AM05 run on Hf3CoSi3 (C2/m) (remark: doubtful: the average over energy may be far from the value at the Fermi level itself, and can even change the other way) finished: D(E) averaged from about 0.4 eV below to about 0.4 eV above E_F = 0.506 states/eV per atom
TASK run on PtGaAl4 (I41/amd), (110) surface, 10.5 Å film finished: work function = 4.4 eV
GGA-PBEsol run on Cu3Al (Pmmn), Au substituting for Al, 1 in 8 finished: D(E) averaged from about 0.4 eV below to about 0.4 eV above E_F = 0.306 states/eV per atom
GGA-PBEsol run on rhombohedral Sc2PBi (R-3m, no. 166), neutral P-site vacancy (V_P), 28-atom cell finished: D(E) averaged from about 0.4 eV below to about 0.4 eV above E_F = 0.588 states/eV per atom
r2SCAN+D3(BJ)-ATM run on K3OBr (P4/mbm) finished: formation enthalpy = -1.6 eV per atom
rVV10 run on triclinic VNCl4 (P-1, no. 2), neutral Cl-on-N antisite defect (Cl_N), 36-atom cell finished: calculated HOMO-LUMO gap = 0.291 eV
SCAN+rVV10 run on Cu3AsS4 (Pmn21), Bi substituting for As, 1 in 4 finished: calculated max. energy gap near E_F = 1.087 eV, calculated HOMO-LUMO gap = 0.000 eV [measured: undoped Cu3AsS4 (Pmn21): band gap = 1.28 eV (powder, diffuse reflectance absorption edge)]
HSE06+D3(BJ) run on rhombohedral Sb2Se2Te (R3m, no. 160), I substitutional on Te (I_Te), 1 in 7 finished: substitution energy = 0.2 eV
GGA-PBEsol run on SiC (Imm2), neutral Si vacancy (site 3 of 3), 30-atom cell finished: D(E) averaged from about 0.4 eV below to about 0.4 eV above E_F = 0.133 states/eV per atom
GGA-PBEsol run on wolframite-type ScNbO4 (P2/c) finished: cell length a = 4.808 Å, b lattice parameter = 5.664 Å, c = 5.072 Å
optB88-vdW run on tetragonal La2PdO2 (I4/mmm, no. 139), Sr substitutional on La (Sr_La), 1 in 10 (remark: doubtful: it includes the strain energy of another functional's geometry) finished: substitution energy = 1.5 eV
r²SCAN run on trigonal InGa2As3 (P31m, no. 157) finished: cell length a = 7.100 Å, c = 6.753 Å
GGA-PBEsol run on Nb2W3MoC6 (Pmm2) finished: D(E) averaged from about 0.4 eV below to about 0.4 eV above E_F = 0.455 states/eV per atom, G_H = 214.9 GPa, Young's modulus (Voigt–Reuss–Hill average) = 536.9 GPa, isotropic Poisson ratio (VRH) = 0.249
HSE run on Ru2NiCu (P4/mmm), neutral Cu vacancy, 36-atom cell finished: D(E) averaged from about 0.4 eV below to about 0.4 eV above E_F = 0.780 states/eV per atom
optB86b-vdW run on rhombohedral Sb3Se2 (R-3m, no. 166), neutral Sb-site vacancy (V_Sb) (3-fold site), 35-atom cell, Sb-rich (remark: doubtful: it includes the strain energy of another functional's geometry) finished: formation energy = 0.9 eV
HSE run on monoclinic CaPb2SnTe4 (P2/m, no. 10) finished: calculated bandgap energy = 0.9 eV
PBEsol+DMFT run on hexagonal Mn4AlC2As (P-6m2, no. 187) finished: maximum PM-phase persistent d-shell moment = 1.573 μB, maximum instantaneous local moment of a d shell = 2.409 μB
r²SCAN run on orthorhombic ordered Mg1.75Cd0.25Rh (Imma, no. 74), far pair finished: D(E) averaged from about 0.4 eV below to about 0.4 eV above E_F = 0.376 states/eV per atom, pair interaction energy (negative = attractive) = -0.001 eV
PET-OMat-S (machine-learned potential) run on rhombohedral Al2Mo3W2 (R-3m, no. 166) finished: Θ_D (elastic) = 363.2 K
r²SCAN run on tetragonal SrIr2Si2 (I4/mmm, no. 139), neutral Si-on-Ir antisite defect (Si_Ir), 45-atom cell finished: D(E) averaged from about 0.4 eV below to about 0.4 eV above E_F = 0.311 states/eV per atom
DFT-LDA run on orthorhombic VCoSi (Pnma, no. 62) finished: D(E) averaged from about 0.4 eV below to about 0.4 eV above E_F = 0.768 states/eV per atom
r²SCAN run on orthorhombic ordered In0.5Al0.5N(010) (Pna21, no. 33), 13.3 Å film finished: EA = 4.0 eV
MACE-MPA-0 (machine-learned potential) run on rhombohedral CoPd(0001) (R-3m, no. 166), 8.4 Å film finished: E_surf = 1.1 J/m2
PET-MAD-S 1.6 (machine-learned potential) run on monoclinic MgZn3S2Te2 (Pm, no. 6), P substitutional on S (P_S) (next to 1 Mg and 3 Zn), 1 in 8 finished: substitution energy = 1.6 eV